Within r2SCAN, Mg3Mo2WRh6 in Cmmm, orthorhombic is found to have a volume of 14.7 Å³ per atom. Within MACE-MPA-0+D3(BJ) (machine-learned potential), SrO3 in Aea2, orthorhombic (remark: doubtful: it relaxed to a cell whose proportions differ from the given one's by over 8%) is found to have a volume of 14.5 Å³ per atom. Within PBEsol, ordered Al0.5In1.5SiS in C2, monoclinic is found to have a volume of 25.3 Å³ per atom. Li6AsP in P-6m2 (1 + 1 superlattice) was studied in PET-OMat-S (machine-learned potential), where its volume equals 15.3 Å³ per atom. Within Hartree-Fock, In2Ga2PAs3 in R3m (+1% biaxial strain in the (10-10) plane) is found to have a volume of 26.3 Å³ per atom. Within r2SCAN, chalcopyrite BeSnP2 is found to have a volume of 19.9 Å³ per atom. Within HSE06, In2NSb in R3m, rhombohedral is found to have a volume of 22.4 Å³ per atom. Within PBEsol, La2AlPtGe2 in Pc, monoclinic is found to have a volume of 22.7 Å³ per atom. PdIn in Pm-3m (+0.75% uniaxial strain along [111]) was studied in LDA+SOC, where its volume equals 16.6 Å³ per atom. Hf3S3SeTe2 in P31m was studied in rev-vdW-DF2, where its volume equals 25.3 Å³ per atom. NaScSe2 in P-3m1 was studied in PET-OMat-S (machine-learned potential), where its volume equals 23.7 Å³ per atom. Sc2Zr2CoNiZn2 in I4mm, tetragonal (at 8 gigapascals) was studied in r2SCAN+SOC, where its volume equals 16.0 Å³ per atom. YSc2InN4 in I-4m2, tetragonal was studied in r2SCAN, where its volume equals 12.6 Å³ per atom. Ba2TaSnO6 in P4/mmm, tetragonal (at 16 gigapascals) was studied in r2SCAN, where its volume equals 13.0 Å³ per atom. Within HSE06, ordered Sr0.5Ca0.5Rh2Sn2 in Cmmm, orthorhombic is found to have a volume of 22.0 Å³ per atom. Al3NP2 in P3m1, trigonal (at 5 gigapascals) was studied in r2SCAN, where its volume equals 16.1 Å³ per atom. CsIF2 in P63/mmc, hexagonal was studied in HSE06, where its volume equals 34.3 Å³ per atom. Mo2BGe in P63/mmc, hexagonal was studied in PBEsol, where its volume equals 13.3 Å³ per atom. Within LDA, SrRhGa in P4/nmm (+0.75% biaxial strain in the (001) plane) is found to have a volume of 22.4 Å³ per atom. Co4NiPtGa6 in I4/mmm, tetragonal (at 15 gigapascals) was studied in r2SCAN+SOC, where its volume equals 11.4 Å³ per atom. Within WC, perovskite Ti3AlC ((001) plane strained biaxially by +2.4%) is found to have a volume of 14.9 Å³ per atom. WC-type zirconium monosulfide was studied in r2SCAN, where its volume equals 17.9 Å³ per atom. Experimentally, ZrS (P4/nmm) has a volume of 19.88 Å³/atom (diffraction). Within rigid-ion Morse (force field), titanium orthosilicate (TiSiO4) in F-43m, cubic ((001) plane strained biaxially by +3%) is found to have a volume of 20.3 Å³ per atom. TaO2 in P-3m1 was studied in rev-vdW-DF2, where its volume equals 12.6 Å³ per atom. In the lab, TaO2 (I41/a) shows a volume of 11.31 Å³/atom (diffraction). löllingite-type ruthenium diarsenide (+3% [001] uniaxial strain) was studied in LDA, where its volume equals 16.6 Å³ per atom. Measurements on unstrained RuAs2 (Pnnm) find a volume of 16.61 Å³/atom (diffraction). PtS2Cl6 in P-1 (at 2 GPa) was studied in HSE06+D3(BJ), where its volume equals 22.4 Å³ per atom. PdAu in C2/m, monoclinic was studied in PBEsol, where its volume equals 15.7 Å³ per atom. Within r2SCAN, La4Pd2Zn2BC in I4/mmm, tetragonal (+2.4% [100] uniaxial strain) is found to have a volume of 23.5 Å³ per atom. AuPbAs in P3m1, trigonal was studied in r2SCAN+rVV10, where its volume equals 24.0 Å³ per atom. HfV2B6 in P6/mmm, hexagonal was studied in optB86b-vdW, where its volume equals 8.6 Å³ per atom. Within r2SCAN+D3(BJ), montroydite (mercuric oxide) (remark: doubtful: two programs disagree under rev-vdW-DF2) is found to have a volume of 16.2 Å³ per atom. In the lab, HgO (Pnma) shows a volume of 16.07 Å³/atom (diffraction). Within PET-MAD-S 1.6 (machine-learned potential), ordered In0.5Al0.5P0.5Sb0.5 in R3m, rhombohedral is found to have a volume of 27.2 Å³ per atom.